First-principles data

## Nb2Mo2SeS5 (Pm)
GFN1-xTB (tight binding) results
polycrystalline P-wave velocity: 4.720 km s⁻¹
v_t (polycrystal): 2.772 km s⁻¹
elastic-constant Debye temperature T_D: 352.9 K

## thenardite (Na2SO4) (Fddd)
DFT (PBEsol) results
average volume per atom: 12.7 Å³ per atom
observed: volume 12.67 Å³/atom (diffraction)

## hexagonal tungsten disulfide (P6_3/mmc), ultrathin sheet, 2L
PBE+D3(BJ) results
calculated bandgap: 1.37 eV
observed: WS2 (P63/mmc): band gap 2.56 eV (film, 1 layer, UPS and inverse photoemission)

## BiSbSeTe2 (R3m)
SevenNet-l3i5+D3(BJ) (machine-learned potential) results
formation energy per atom: -0.24 eV atom⁻¹

## ordered Bi2S1.5Te1.5, As_S defect (3-fold site) in a sheet, 1/6 substitution
HSEsol results
remark: doubtful: the moment doesn't fit the electron count, so bands are partly filled on this k-mesh
calculated largest energy gap near the Fermi level: 0.954 eV
calculated E_LUMO − E_HOMO: 0.000 eV
M_tot per cell: 0.513 μB
maximum atom-resolved spin moment: 0.090 μB

## orthorhombic Rh3Ru (Imm2)
LAK results
remark: doubtful: it includes the strain energy of another functional's geometry
ΔE_mix vs. P63/mmc Ru and P63/mmc Rh: 16.80 meV per atom

## tantalum trialuminide, (100)-oriented slab, ca. 8 Å thick
DFT (PBEsol) results
WF: 4.18 eV

## Ge2BiSbTe5 (Cm)
DFT (PBE) results
mean Te–neighbor distance (2 nearest neighbors): 2.955 Å

## InGa3AlP4As (Cm)
GFN1-xTB (tight binding) results
v_t (polycrystal): 2.970 km s⁻¹
elastic-constant Debye temperature T_D: 347.4 K

## cubic NaO4Pd3 (Pm-3n), Cd_Na defect, 1/4 substitution
DFT (PBE) results
substitution energy: 0.91 eV

## tetragonal AgCl4Cs2Li (P4mm)
DFT (PBEsol) results
average high-frequency dielectric constant: 3.036
orientationally averaged refractive index in the long-wavelength limit: 1.742
birefringence Δn (n_e − n_o): -0.034

## orthorhombic MoSi6W2 (C222), Mn_Mo defect, 1/4 substitution
r2SCAN meta-GGA results
a: 4.564 Å
b: 7.943 Å
unit-cell parameter c: 6.578 Å
⟨d_NN⟩ (dopant site, 10-fold coordination): 2.569 Å
atomic volume change ΔΩ/Ω_0: -0.713 %